DFT results

With r2SCAN+rVV10, we obtain for the (01-12) surface of YScO3 (R-3) a surface energy per unit area of 1.41 J m⁻².
With r2SCAN+rVV10, we obtain for InCa2S3 (P-3m1) a spectral width of the transparent region above the lowest plasmon frequency of 1.77 eV, a chroma C* of 5, a L* of 57, an a* (redness/greenness) of -2, a b* (yellowness/blueness) of -5 and a minimum plasma energy over polarizations of 0.83 eV.
With r2SCAN, of the electrons alone, at long wavelengths, we obtain for SnTiF6 (P1) a double refraction of 0.093 and an index of refraction (n) of 1.721.
Calculations on Ga6Ba5O14 (Cmc2_1) with r²SCAN yield a phonon MFP at 50% of cumulative κL at room temperature from the Boltzmann transport equation with r2SCAN of 30.0 nm and a r2SCAN BTE 4ph share of heat-carrying phonon scattering at room temperature of 7.2 %.
With r²SCAN, we obtain for CoIrSb6 (Pccm) a formation energy per atom of -0.27 eV/atom.
Calculations on Hf3MgB8 (P6/mmm) (spin-orbit: if heavy) with the bands' velocities (r2SCAN, with PBEsol's spin-orbit correction) yield an unscreened plasma frequency (r2SCAN, spin-orbit corrected where applicable) of 2.92 eV.
Calculations on the (10-1) surface of nitrosonium hexafluorophosphate ((NO)(PF6)) (Cm) with r2SCAN+rVV10 yield a surface energy per unit area of 0.21 J m⁻².
Calculations on magnesium tetraphosphide (MgP4) (P2_1/c) with r²SCAN yield a volume of 19.7 Å³ per atom. Experimentally, it has a volume of 19.46 Å³/atom (diffraction).
With r2SCAN+rVV10 with independent particles and HSE06's gap, where absorption reaches 1 per μm, we obtain for VNbLi2S4 (Pmma) (remark: by direct transitions alone, 0.28 eV above the indirect gap) an E(α = 1 μm⁻¹) of 1.49 eV.
With r2SCAN+rVV10, we obtain for the (100) surface of BaScSb2 (P21/c) a work function Φ of 3.86 eV.
With r2SCAN+U, we obtain for Ti2MnO5 (Cc) a formation energy per atom of -2.98 eV/atom.
Calculations on Co2FeSc (Fm-3m) with r²SCAN yield a maximum local magnetic moment of 3.10 μB, a magnetisation μ0M of 1.11 T, an absolute spin polarisation at the Fermi level of 61 % and a min(E_non-FM) − EFM of 209 meV per magnetic atom.
With r2SCAN+rVV10, we obtain for SbTe (Fm-3m) a volume of 30.8 Å³ per atom.
With r2SCAN+rVV10, we obtain for a (11-22)-oriented C40 tantalum disilicide surface a surface energy per unit area of 2.56 J m⁻².
With r2SCAN+rVV10, we obtain for Al2GeTe (I-42d) an orientationally averaged coefficient of linear thermal expansion αL at room temperature from fully quasiharmonic r²SCAN calculations of 6.1 ×10⁻⁶ K⁻¹, a proportion of the positive part of the thermal expansion coefficient α at room temperature cancelled by phonons with Grüneisen parameter γ < 0, from the r2SCAN functional of 17 %, a min. directional CLTE (r2SCAN, 300 K) of 4.9 ×10⁻⁶ K⁻¹ and a largest principal thermal expansion coefficient at room temperature calculated with r2SCAN of 6.5 ×10⁻⁶ K⁻¹.
With linear response in PBEsol, we obtain for In3O4 (Fd-3m) an electron-phonon coupling parameter λel-ph of 1.91.
Calculations on Y5Ge6 (Cmmm) with r²SCAN yield a calculated band gap of 0.00 eV.
Calculations on SnTi3O8 (Immm) with a calculation of effective masses (r2SCAN on HSE06's structure, without spin-orbit coupling) yield a splitting between the top two valence bands at the VBM of 0.55 eV.
Calculations on beryllium silicate (Be2SiO4) (I-42d) (temperature: 300, mass of: Si, mass: 72.6) with Boltzmann equation in r2SCAN, with Si's mass set to 72.6 yield a coherence fraction κC/(κP + κC) at room temperature from r2SCAN BTE calculations with one element's mass modified of 0.62 %, a 4-phonon to total scattering rate ratio τ_4ph⁻¹/τ_tot⁻¹ for heat-carrying modes with one element's mass rescaled (phonon BTE, r2SCAN, 300 K) of 1.5 %, a κ-weighted median phonon MFP at room temperature with mass substitution on one element (Boltzmann transport, r2SCAN meta-GGA) of 151.0 nm, a r2SCAN phonon thermal conductivity in the a direction at room temperature from Boltzmann transport theory with one element's mass artificially altered of 65.43 W/(m·K), a phonon thermal conductivity along the b axis at room temperature from r²SCAN Boltzmann transport calculations with the mass of one atomic species modified of 65.43 W/(m·K) and a κL along c at room temperature (r2SCAN BTE, mass of one atomic species changed) of 67.75 W/(m·K).
Calculations on BiSrLi (Pnma) with optB88-vdW yield a magnetization M of 0.00 Bohr magnetons per atom.
Calculations on BaLaGaO4 (P212121) (temperature: 300) with Boltzmann equation in the hybrid HSE06 yield an average lattice thermal conductivity at room temperature from the Boltzmann transport equation (HSE06) of 1.75 W/(m·K), a LTC in the most thermally resistive direction at room temperature from the phonon Boltzmann equation at the HSE06 level of 1.68 W/(m·K), a HSE06 Boltzmann-transport lattice thermal conductivity anisotropy (highest/lowest direction) at room temperature of 1.07, a mean fractional phonon linewidth ⟨Γ/ω⟩ at room temperature from HSE06 of 3.7 % and a proportion of lattice thermal conductivity due to interband phonon tunnelling at room temperature (Boltzmann transport, HSE06) of 26.75 %.
Calculations on Co2CaSb2O8 (Cmc2_1) (double counting: following, bands: pbesol, kelvin: 600, wavelength: 633) with PBEsol+DMFT at 600 K with no U on the anions, paramagnetic, at long wavelengths yield a long-wavelength refractive index from DMFT of 2.04.
With r²SCAN, we obtain for scheelite strontium tungstate (I4_1/a) a density ρ of 6.33 g/cm³, a formation energy with respect to competing phases of -122 meV/atom and a cohesive energy Ec of 6.41 eV/atom. When SrWO4 (I41/a) is measured, the density is 6.35 g/cm³ (scheelite, calculated from X-ray cell).
With Boltzmann equation in PET-OMat, on a structure that the potential relaxed and DFT didn't, we obtain for W6SrBr6Cl8 (R-3) (temperature: 300) a relative coherence contribution to the lattice thermal conductivity at room temperature (BTE, machine-learned potential) of 26.83 %, a relative contribution of four-phonon processes to the scattering of heat-carrying modes at room temperature, from the Boltzmann transport equation with a machine-learned potential of 18.5 %, a mean free path above which phonons carry half of the heat at room temperature (Boltzmann transport, machine-learned potential) of 15.6 nm, an a-axis lattice thermal conductivity at room temperature (BTE, machine-learned potential) of 0.42 W/(m·K), a bb component of the lattice thermal conductivity tensor at room temperature (BTE with MLIP force constants) of 0.42 W/(m·K) and a lattice thermal conductivity κL in the c direction at room temperature from the phonon BTE with a machine learning interatomic potential of 0.43 W/(m·K).
Calculations on CoMgCaH6 (P4/nmm) with r²SCAN yield a calculated band gap of 0.00 eV.
Calculations on BaSbO3 (Fm-3m) with r²SCAN yield a shear modulus of 68 GPa and a tensile modulus of 175 GPa.
With GGA-PBEsol, we obtain for Au2Ca (Imma) a magnetization M of 0.00 Bohr magnetons per atom.
Calculations on a (001)-oriented V2MnK2O7 surface (P-42_1m) with r2SCAN+U yield an ionization potential (IP) of 3.52 eV.
With r²SCAN, we obtain for the (211) surface of lanthanum aluminate (LaAlO3) (I4/mcm) a surface energy per unit area of 1.63 J m⁻².
With r²SCAN, we obtain for the (210) surface of copper(II) sulfide (CuS) (F-43m) a surface energy per unit area of 0.59 J m⁻².
Calculations on Li3BO (R-3m) (spin-orbit: if heavy) with linear response in r2SCAN yield an electron-phonon coupling parameter λel-ph of 0.49.
With r2SCAN+rVV10, we obtain for a (10-12)-oriented Au2Ta surface (P6/mmm) a surface energy per unit area of 2.10 J m⁻².